Hf₂VS₃Se₃ [P3m1, trigonal], keeping the Hf₂SnS₃Se₃ lattice by r²SCAN+rVV10 → density of states within about 0.2 eV of the Fermi level 0.375 states/eV per atom, spin polarisation near the Fermi level 91.32 %, largest spin moment on one atom 1.506 μB
LiBrF₂ [P6₃/mmc, hexagonal] by HSE → calculated smallest direct gap 2.352 eV
CaMgNb₂B₈ [Immm, orthorhombic] by DFT-LDA (remark: doubtful: it includes the strain energy of another functional's geometry) → formation energy -0.6 eV/atom
Ti₃SeS₅ [R3, rhombohedral], keeping the Zr₃SeS₅ lattice by HSE06+D3(BJ) → calculated smallest direct gap 0.899 eV
Ge2Sn2S3Se [Cm] by HSE (remark: doubtful: it relaxed to a cell whose proportions differ from the given one's by over 8%) → mean electron effective mass 0.19 m_e
Rb₂Li₂CaZnSe₄ [C222, orthorhombic], applied [010]–[001] shear of +2.25% by r²SCAN → static dielectric constant 10
RbIrS₂ [R3m, rhombohedral] by PET-OMAD-S (machine-learned potential) (remark: without LO-TO splitting) → highest zone-center phonon frequency 344 cm-1
NiB₄ [R-3m, rhombohedral], +1% equibiaxial strain in (0001) by SG4 → density of states within about 0.2 eV of the Fermi level 0.176 states/eV per atom, energy relative to the unstrained cell 1.798 meV/atom, mean in-plane stress, positive in tension 4.127 GPa
Pb₅C₃Ge₂ [I-4m2, tetragonal] by PET-OMat-S (machine-learned potential) → shear modulus (Hill average) 16.36 GPa, Young's modulus (Hill average) 44.69 GPa, elastic constant C11 80.50 GPa, elastic constant C12 34.94 GPa, elastic constant C13 52.75 GPa, elastic constant C33 58.45 GPa
Rb2Fe3IrAs4 [C222] by r²SCAN (remark: doubtful) → density 6.119 g/cm³, mean distance to the nearest neighbour 2.633 Å, lattice constant a 5.553 Å, lattice constant b 14.61 Å, lattice constant c 5.557 Å, mean distance from Ir to its 4 nearest neighbours 2.455 Å
BaCu₂SiSe₂Te₂ [C2, monoclinic] by GGA-PBEsol → calculated band gap 0.8 eV
Cs3Ag3P2 [R-3m] by PBEsol+D3 → lowest optical phonon at the zone centre (negative if imaginary) 47.56 cm⁻¹
Hg2Zn3S5 [R3m] by r²SCAN → lattice constant a 3.933 Å, lattice constant c 49.20 Å, density 5.726 g/cm³, mean distance to the nearest neighbour 2.373 Å
Sc₂AlTl [Fm-3m, cubic] by HSE → bulk modulus 73 GPa
Sn4GeSi3 [R3m] by optB88-vdW → calculated band gap 0.0 eV
Ba₄PbO₅ [I4, tetragonal], (001) biaxial strain, ε∥ = +3%, ε⊥ = 0 by SCAN+rVV10 → energy relative to the unstrained cell 17.67 meV/atom, mean in-plane stress, positive in tension 4.535 GPa
orthorhombic silicon(IV) sulfide [Ibam, orthorhombic], -0.5% [100] uniaxial strain by HSE06+D3 → volume 26 Å³/atom; vs experiment: unstrained SiS2 (Ibam): volume 24.96 Å³/atom (diffraction)
YPtP2 [I-4m2] by GGA-PBEsol → volume 18 Å³/atom
MgZr₂Al [I4/mmm, tetragonal] by r²SCAN → density of states within about 0.2 eV of the Fermi level 0.898 states/eV per atom, mean Fermi velocity 3.632 10⁵ m/s, Drude plasma energy (mean over directions) 4.142 eV, Drude plasma energy (in the basal plane) 4.699 eV, Drude plasma energy (along c) 2.705 eV, resistivity times mean free path, ρλ (mean over directions) 11.43 10⁻¹⁶ Ω m²
Sr₄ZnIn [P4/mmm, tetragonal], +2.4% [001] uniaxial strain by mBEEF → calculated band gap 0.0 eV
Ni₂HfAs₂ [P-3m1, trigonal] by r²SCAN-L → volume 16 Å³/atom
AgIn4AlSe8 [P-42m] by MGGAC → mean electron effective mass 0.21 m_e
NbAl [Pnma, orthorhombic] by rSCAN → density of states within about 0.4 eV of the Fermi level 0.523 states/eV per atom
SrPt₃Si₂ [P6/mmm, hexagonal], keeping the SrPt₃Ga₂ lattice by HSE → density of states within about 0.2 eV of the Fermi level 0.438 states/eV per atom
In₂GeBr₂I₂ [C2/m, monoclinic], keeping the In₂SnBr₂I₂ lattice by r²SCAN (remark: without LO-TO splitting) → highest zone-center phonon frequency 124 cm-1
Al₅P₄Sb [I-4, tetragonal], -4.5% equibiaxial strain in (001) by GGA-PBEsol → energy relative to the unstrained cell 35.13 meV/atom, mean in-plane stress, positive in tension -5.950 GPa
RbY₂InS₄ [P-6m2, hexagonal] by DD-RSH-CAM → calculated smallest direct gap 3.409 eV
La₃MgN [P4/mmm, tetragonal], keeping the La₃ZnN lattice by DFT-LDA → density of states within about 0.2 eV of the Fermi level 0.710 states/eV per atom
LaRh₂NiB [P4/mmm, tetragonal] by GGA-PBEsol → formation energy -0.6 eV/atom
Sr2GaPO6 [Fm-3m] by r²SCAN → volume 10 Å³/atom
TaRu₅Si₄ [P4/mmm, tetragonal], -0.75% equibiaxial strain in (110) by HSE → volume 13 Å³/atom
Sr2CN2O [R-3m] by r²SCAN → hole mass (harmonic mean over directions) 1.046 m_e